Formula; Symmetry; System; measured; Theory; Remark; net magnetization [μ_B/atom]
MnFe2; P-3m1; -2% (0001) biaxial strain; -; r²SCAN; -; 1.89
PtMn; P4/mmm; input structure: Cmmm, pressure: 10 GPa; -; LAK; -; 2.20
Ca2ZrFeO6; Fm-3m; cell parameters taken from Ba2ZrFeO6; -; GGA-PBE; doubtful; 0.40
RuCo3; C2/m; cell parameters taken from FeCo3; -; GGA-PBE; -; 0.80
D03-ordered triiron aluminide; -; -; saturation moment per atom = 1.3 μB; r²SCAN; -; 1.83
L12 Fe3Pd; -; -; -; revPBE; -; 2.12
CoAg2Cu; Pmm2; external pressure of 9 GPa; -; WC; -; 0.39
manganese (Mn); I4/mmm; -; -; DFT-LDA; doubtful; 0.00
Fe2CoPd; P4/mmm; on the lattice of Fe2CoNi; -; GGA-PBE; doubtful; 1.63
Fe3TeO6; R3; -; -; r²SCAN; -; 0.42
infinite-layer CaCoO2; P4/mmm; -1.6% uniaxial deformation along [100]; -; GGA-PBE; -; 0.50
NaV3Ni2O8; Cm; -; -; PBE+U; -; 0.14
CoCl2; -; sheet; -; PW91; -; 1.00
Zr11VO24; Pmm2; +3% biaxial strain in the (001) plane, other dimensions held; -; GGA-PBE; -; 0.03
NdLaCrGa6; F-43m; -; -; r²SCAN; -; 0.63
CsMnO2; Cmce; -; -; r²SCAN; -; 1.00
MnCo3; R-3m; -1.5% (0001) biaxial strain; unstrained Co0.75Mn0.25 (alloy, Fm-3m): saturation moment per atom = 0.5 μB (magnetisation); GGA-PBE; -; 1.97
Pd2MnNiO4; P2/m; -; -; optB88-vdW; -; 0.52
HgNi3OF6; Cmc21; -; -; r²SCAN; -; 0.00
Mn3Sn; P63/mmc; spins ferromagnetic; -; PW91; -; 1.29
Fe3Co2Pt7; P-4m2; -; -; RPBE; -; 1.28
CoNi; P4/mmm; +0.75% biaxial strain in the (001) plane; unstrained CoNi (Fm-3m): saturation moment per atom = 1.2 μB (extrapolated to 0 K and infinite field, magnetic induction); GGA-PBEsol; -; 1.11
VNi2AlO6; R3; -; -; PBE+U; -; 0.40
rhenium ditelluride (ReTe2); -; 2D form, cell parameters taken from WTe2; -; revPBE; -; 0.26
VTaO4; Cmmm; -; -; GGA-PBE; -; 0.33
VWO5; Pmm2; -; -; GGA-PBE; -; 0.09
Fe2As3O10; P21/m; -; -; PBE+U; -; 0.00
CrTiN2; P4/mmm; -; -; GGA-PBE; -; 0.63
MnFe3; P4/mmm; +2% (110) biaxial strain; -; GGA-PBE; -; 1.88
Mn2NiPdSb2; R3m; -; -; GGA-PBEsol; -; 1.34
RbCuAlN2; P-4m2; -1% (001) biaxial strain; -; GGA-PBE; -; 0.13
IrCo3; P-6m2; -; -; SCAN; -; 1.44